First-principles data

Within DFT (r2SCAN), Li5NCl2 (space group R-3m) is found to have a high-frequency dielectric constant of 3.38, a frequency of the lowest-lying optical mode of 103 cm-1, a maximum zone-center phonon frequency with LO-TO splitting of 706 cm-1 and a Pekar factor 1/ε∞ − 1/ε_0 of 0.195.
Cu5WPS8 (space group P-4m2) was studied in DFT (r2SCAN), where its average volume per atom equals 19 A^3/atom.
Within DFT (r2SCAN), AuRbCs (space group Pnma) is found to have a net magnetization of 0.0 μB per atom.
Within HSE06+D3, orthorhombic PbBr₂ is found to have a theoretical minimum vertical gap between the valence and conduction bands of 4.18 eV, a mass per unit volume of 6.90 g/cc and a signed distance to the hull of all other phases (positive above) of -381 meV atom⁻¹. Experimentally, PbBr2 (Pnma) has a band gap of 4.1 eV (8 K, two-photon excitation spectroscopy) and a density of 6.667 g/cm³.
Within DFT (r2SCAN), GaCuNi (space group P4mm) is found to have a net magnetization of 0.0 μB per atom.
Within r²SCAN+rVV10, Th2NiAs2Po4 (space group Amm2) is found to have an average volume per atom of 28 A^3/atom.
Within r²SCAN+rVV10, RbB₂F₇ (space group P1) (remark: without LO-TO splitting) is found to have a highest optical phonon frequency at Γ of 1262 cm-1.
Cs2As3 (space group Fmmm) was studied in G₀W₀@r²SCAN (with r²SCAN's spin-orbit coupling added), where its theoretical G0W0+SOC direct band gap equals 1.57 eV and its theoretical difference between the direct and fundamental band gaps (G0W0+SOC) equals 0.02 eV.